Q: What does WC give for orthorhombic tridymite (silica) (space group C222_1, no. 20) (uniaxially strained by +2% along [100])?
A: The volume is 14.2 Å³/atom.
Measurements on unstrained SiO2 (C2221) find a volume of 15.08 Å³/atom (diffraction).

Q: What does SevenNet-0 (machine-learned potential) give for FePt2Ag (space group P4/mmm)?
A: The volume is 15.1 Å³/atom.